## gadolinium oxide (P-3m1), on the lattice of La2O3
DFT (PBEsol) results
nearest-neighbor distance averaged over all atoms: 2.415 angstrom
avg. NN distance at the Gd site (7 neighbors): 2.507 angstrom

## Al4CoPd (R-3m), at 10 GPa
r2SCAN meta-GGA results
length of lattice vector a: 3.969 angstrom
c-axis lattice parameter: 19.56 angstrom
density: 5.101 g/cm3
nearest-neighbor distance averaged over all atoms: 2.365 angstrom
d_avg (Al site to first-shell neighbours): 2.567 angstrom

## S8Ti2VW (Cmm2), +1.2% biaxial strain in the (001) plane
r2SCAN meta-GGA results
length of lattice vector a: 8.293 angstrom
unit cell dimension b: 8.373 angstrom
c-axis lattice parameter: 6.595 angstrom
density: 4.257 g/cm3
nearest-neighbor distance averaged over all atoms: 2.337 angstrom
minimum first-shell distance around Ti: 2.352 angstrom

## HfN4Si2 (R3m), -1% biaxial strain in the (11-20) plane
DFT (PBEsol) results
theoretical minimum direct band gap: 2.371 eV

## ordered GaP0.6As0.4 (R3m)
vdW-DF-C09 results
theoretical E_g: 0.87 eV
experimental value: GaP0.6As0.4 (alloy, F-43m): band gap = 2.1 eV (300 K)

## CdO3Zn2 (Cm)
DFT-LDA results
remark: doubtful: the gap is so narrow that the bands may be crossed or inverted
theoretical minimum direct band gap: 0.135 eV

## AsCu4P3Zn4 (P-43m), +1.5% biaxial strain in the (001) plane
DFT (PBE) results
remark: doubtful
strain-induced change in total energy: 1.441 meV/atom

## AlAs3B2 (P3m1), +0.8% biaxial strain in the (0001) plane
rVV10 results
(0001) out-of-plane strain: -0.230 %

## HfSe4Sn (P-3m1)
r2SCAN+rVV10 results
ΔE_f: -0.99 eV per atom

## AgMo (P-6m2)
r2SCAN meta-GGA results
near-Fermi-level density of states (DOS, window half-width ≈ 0.2 eV): 0.690 states/eV per atom
mean Fermi velocity ⟨v_F⟩: 6.314 10⁵ m/s

## ordered AlP0.25As0.75 (P-4m2)
PET-MAD-S 1.6 (machine-learned potential) results
ΔE_f: -0.64 eV per atom

## Bi2Sb2Se3Te3 (Cm), +3% biaxial strain in the (001) plane
PBE+D3(BJ) results
V/N: 30.8 Å³ per atom

## HfNb (P2_1/m)
DFT (PBEsol) results
V/N: 19.4 Å³ per atom

## HfN2Nb (Pmma)
DFT (PBE) results
V/N: 11.3 Å³ per atom

## cubic perovskite yttrium orthoaluminate
SevenNet-l3i5 (machine-learned potential) results
incompressibility: 199 GPa
experimental value: YAlO3 (Pnma): bulk modulus = 204 GPa (room-temperature measured value quoted from Poirier)

## KLaO6Sn2 (P4/mmm), +2% biaxial strain in the (110) plane, other dimensions held
PBEsol+SOC results
strain-induced change in total energy: 11.91 meV/atom
⟨σ_∥⟩ (tension positive): 6.755 GPa